First-principles data

At the HSE level, Rb2ZnSnTe4 (I-42m) shows a lattice constant a of 8.953 Å, a lattice constant c of 7.258 Å, a density of 4.940 g/cm³, a mean distance to the nearest neighbour of 2.958 Å, a shortest distance from Sn to its first shell of neighbours of 2.764 Å and a longest distance from Sn to its first shell of neighbours of 2.764 Å.
According to GGA-PBEsol, Co3FePdNi3 (P4mm) has a lattice constant a of 2.500 Å, a lattice constant c of 14.24 Å, a density of 9.614 g/cm³ and a mean distance to the nearest neighbour of 2.469 Å.
According to r²SCAN, Cd2 Pb4 Se1 Te5 (C2/m) has a lattice constant a of 7.833 Å, a lattice constant b of 13.34 Å, a lattice constant c of 7.832 Å, a density of 7.698 g/cm³, a mean distance to the nearest neighbour of 3.036 Å and a β of the conventional cell of 111.0 °.
At the r²SCAN level, Au1 La2 Ni2 (Cmmm) (ε_biax = -0.8% in the (001) plane) shows a lattice constant a of 3.937 Å, a lattice constant b of 13.84 Å, a lattice constant c of 3.899 Å, a density of 9.258 g/cm³, a mean distance to the nearest neighbour of 2.693 Å and a shortest distance from Au to its first shell of neighbours of 2.740 Å.
According to GGA-PBEsol, Fe1 Pt2 Zn1 (P4/mmm) (ε_biax = +2.4% in the (001) plane) has a lattice constant a of 2.835 Å, a lattice constant c of 6.944 Å, a density of 15.21 g/cm³, a mean distance to the nearest neighbour of 2.646 Å, a shortest distance from Zn to its first shell of neighbours of 2.664 Å and a longest distance from Zn to its first shell of neighbours of 2.835 Å.
At the r²SCAN level, Cd4 Mg1 Te7 Zn2 (Imm2) shows a lattice constant a of 4.523 Å, a lattice constant b of 4.527 Å, a lattice constant c of 45.17 Å, a density of 5.378 g/cm³ and a mean distance to the nearest neighbour of 2.758 Å.
At the r2SCAN+D3(BJ) level, NbS2 (P-6m2) (at 2 GPa) shows a lattice constant a of 3.306 Å, a lattice constant c of 6.315 Å, a density of 4.361 g/cm³, a mean distance to the nearest neighbour of 2.460 Å, a shortest distance from S to its first shell of neighbours of 2.460 Å and a longest distance from S to its first shell of neighbours of 2.460 Å. In the lab, NbS2 (P-6m2) shows a = 3.29 Å (film, 1 layer, 30 K, LEED). In the lab, NbS2 (rhombohedral, R3m) at ambient pressure shows a density of 4.4 g/cm³ (298 K).
At the GGA-PBEsol level, In4 Pb1 (P-3m1) shows a lattice constant a of 3.377 Å, a lattice constant c of 13.50 Å, a density of 8.302 g/cm³ and a mean distance to the nearest neighbour of 3.294 Å.
According to r²SCAN, Fe1 Ge1 Pb1 (Ima2) has a lattice constant a of 5.246 Å, a lattice constant b of 6.634 Å, a lattice constant c of 6.520 Å, a density of 9.826 g/cm³ and a mean distance to the nearest neighbour of 2.700 Å.
At the r²SCAN level, C2 U1 V1 (Pnma) (ε_[001] = +1.5%, uniaxial) shows a lattice constant a of 5.534 Å, a lattice constant b of 3.173 Å, a lattice constant c of 10.90 Å, a density of 10.87 g/cm³, a mean distance to the nearest neighbour of 2.153 Å and a shortest distance from C to its first shell of neighbours of 2.058 Å. When C2 U1 V1 (Pnma) is measured, a = 5.523, b = 3.25, c = 10.714 Å (on the paper's own axes).
At the r²SCAN level, MgZnO2 (Pna21) shows a lattice constant a of 5.645 Å, a lattice constant b of 6.492 Å, a lattice constant c of 5.161 Å, a density of 4.273 g/cm³, a mean distance to the nearest neighbour of 1.964 Å and a shortest distance from Zn to another atom of 1.977 Å.
At the HSE level, Cd2 Cs2 K1 Mg2 Rb1 Sb4 (Fmm2) (ε_[100] = +1.2%, uniaxial) shows a lattice constant a of 9.874 Å, a lattice constant b of 9.762 Å, a lattice constant c of 17.81 Å, a density of 4.453 g/cm³, a mean distance to the nearest neighbour of 3.213 Å and a shortest distance from Rb to its first shell of neighbours of 3.719 Å.
At the r²SCAN level, In2Ga3P4Sb (R3m) shows a lattice constant a of 4.081 Å, a lattice constant c of 50.14 Å, a density of 4.714 g/cm³ and a mean distance to the nearest neighbour of 2.440 Å.
At the GGA-PBEsol level, FeZn6 (Fm-3m) (+3% biaxial strain in the (111) plane) shows a lattice constant a of 7.434 Å, a density of 7.256 g/cm³, a mean distance to the nearest neighbour of 2.588 Å, a shortest distance from Zn to its first shell of neighbours of 2.588 Å, a longest distance from Zn to its first shell of neighbours of 2.668 Å and a strain normal to the (111) plane of -1.701 %.
According to GGA-PBEsol, Ag2 Al1 Ga1 Mg12 (Cmmm) (ε_biax = +1% in the (001) plane) has a lattice constant a of 6.485 Å, a lattice constant b of 16.07 Å, a lattice constant c of 6.307 Å, a density of 3.052 g/cm³, a mean distance to the nearest neighbour of 2.940 Å and a shortest distance from Al to its first shell of neighbours of 2.898 Å.
According to r²SCAN, La1 O6 Sr2 W1 (C2/m) (ε_biax = -1% in the (001) plane) has a lattice constant a of 10.03 Å, a lattice constant b of 5.885 Å, a lattice constant c of 6.046 Å, a density of 6.620 g/cm³, a mean distance to the nearest neighbour of 2.127 Å and a shortest distance from W to its first shell of neighbours of 1.969 Å.
At the HSE06+D3 level, B1 Se1 (Fmm2) shows a lattice constant a of 3.219 Å, a lattice constant b of 14.79 Å, a lattice constant c of 5.570 Å, a density of 4.497 g/cm³ and a mean distance to the nearest neighbour of 1.893 Å.
According to r²SCAN, Hf3Zr3N2 (R32) (at 9 GPa) has a lattice constant a of 5.507 Å, a lattice constant c of 15.36 Å, a density of 10.34 g/cm³, a mean distance to the nearest neighbour of 2.209 Å, a shortest distance from Hf to its first shell of neighbours of 2.190 Å and a longest distance from Hf to its first shell of neighbours of 2.190 Å.
At the r²SCAN level, Al2 Cu3 Hf2 Rh1 (P3m1) shows a lattice constant a of 4.185 Å, a lattice constant c of 8.114 Å, a density of 9.504 g/cm³ and a mean distance to the nearest neighbour of 2.564 Å.
According to r²SCAN, C1 Si7 (Pm) has a lattice constant a of 6.035 Å, a lattice constant b of 3.622 Å, a lattice constant c of 6.332 Å, a density of 2.503 g/cm³, a mean distance to the nearest neighbour of 2.136 Å and a β of the conventional cell of 90.40 °.
At the r2SCAN+D3(BJ) level, C9H5N (P-1) (external pressure of 3 GPa) shows a lattice constant a of 3.485 Å, a lattice constant b of 8.318 Å, a lattice constant c of 9.926 Å, a density of 1.541 g/cm³, a mean distance to the nearest neighbour of 1.145 Å and a shortest distance from H to its first shell of neighbours of 1.078 Å.
At the HSE06+D3 level, F4 Si1 (C2/c) (remark: doubtful: two programs disagree under rev-vdW-DF2) shows a lattice constant a of 9.002 Å, a lattice constant b of 4.433 Å and a lattice constant c of 8.509 Å.
According to r²SCAN, hematophanite (Pb4Fe3O8Cl) (external pressure of 12 GPa) has a lattice constant a of 3.833 Å, a lattice constant c of 14.34 Å, a density of 9.146 g/cm³, a mean distance to the nearest neighbour of 2.124 Å, a shortest distance from Pb to its first shell of neighbours of 2.358 Å and a longest distance from Pb to its first shell of neighbours of 2.714 Å. Measurements on Pb4Fe3O8Cl (hematophanite, P4/mmm) at ambient pressure find a = 3.91, c = 15.287 Å (X-ray diffraction) and a density of 7.7 g/cm³.
At the r²SCAN level, chalcopyrite CdSnAs2 (I-42d) (+3% biaxial strain in the (001) plane) shows a lattice constant a of 6.329 Å, a lattice constant c of 11.60 Å, a density of 5.448 g/cm³, a mean distance to the nearest neighbour of 2.653 Å, a shortest distance from Cd to its first shell of neighbours of 2.693 Å and a longest distance from Cd to its first shell of neighbours of 2.693 Å. In the lab, unstrained CdSnAs2 (I-42d) shows a = 6.09, c = 11.94 Å. In the lab, unstrained CdSnAs2 (chalcopyrite, I-42d) shows a density of 5.72 g/cm³.
At the r²SCAN level, Ca1 Co2 Mg1 Si2 (P-3m1) shows a lattice constant a of 4.036 Å, a lattice constant c of 6.843 Å, a density of 4.102 g/cm³, a mean distance to the nearest neighbour of 2.481 Å, a shortest distance from Mg to its first shell of neighbours of 2.510 Å and a longest distance from Mg to its first shell of neighbours of 2.711 Å.
At the r²SCAN level, VPt7 (Fm-3m) (at 4 GPa) shows a lattice constant a of 7.818 Å, a density of 19.69 g/cm³, a mean distance to the nearest neighbour of 2.764 Å, a shortest distance from V to its first shell of neighbours of 2.764 Å, a longest distance from V to its first shell of neighbours of 2.764 Å and a change in volume of -1.493 %.
At the r²SCAN level, As3 Hf2 Mg2 Pt4 Sb1 (C2) shows a lattice constant a of 8.690 Å, a lattice constant b of 12.39 Å, a lattice constant c of 6.125 Å, a density of 10.81 g/cm³, a mean distance to the nearest neighbour of 2.650 Å and a β of the conventional cell of 134.4 °.
According to r²SCAN, Ge1 Mo2 Si1 V12 (Fm-3) has a lattice constant a of 9.538 Å, a density of 6.920 g/cm³ and a mean distance to the nearest neighbour of 2.454 Å.
According to r²SCAN, Co2 Cu1 Ni2 Ru2 (Pm) has a lattice constant a of 4.474 Å, a lattice constant b of 2.558 Å, a lattice constant c of 14.61 Å, a density of 9.994 g/cm³, a mean distance to the nearest neighbour of 2.500 Å and a β of the conventional cell of 95.22 °.
According to r2SCAN+D3(BJ), S (P2_1/c) (external pressure of 2 GPa) has a lattice constant a of 9.391 Å, a lattice constant c of 8.894 Å, a density of 2.452 g/cm³, a mean distance to the nearest neighbour of 2.001 Å, a shortest distance from S to its first shell of neighbours of 1.973 Å and a longest distance from S to its first shell of neighbours of 2.182 Å. As measured, S (P21/c) has a = 9.68, b = 7.641, c = 9.409 Å (163 K, X-ray structure analysis, on the paper's own axes). As measured, S (monoclinic, P21/c) at ambient pressure has a density of 2 g/cm³ (298 K).
According to r2SCAN+D3(BJ), C12H8Br2AuN4 (P-1) has a lattice constant a of 7.193 Å, a lattice constant b of 7.291 Å, a lattice constant c of 7.962 Å, a density of 2.779 g/cm³, a mean distance to the nearest neighbour of 1.287 Å and a shortest distance from H to its first shell of neighbours of 1.081 Å.
At the GGA-PBEsol level, SmYCo (Immm) (remark: doubtful) shows a lattice constant a of 3.676 Å, a lattice constant b of 6.825 Å, a lattice constant c of 11.68 Å, a density of 6.762 g/cm³, a mean distance to the nearest neighbour of 2.602 Å and a shortest distance from Y to its first shell of neighbours of 2.754 Å.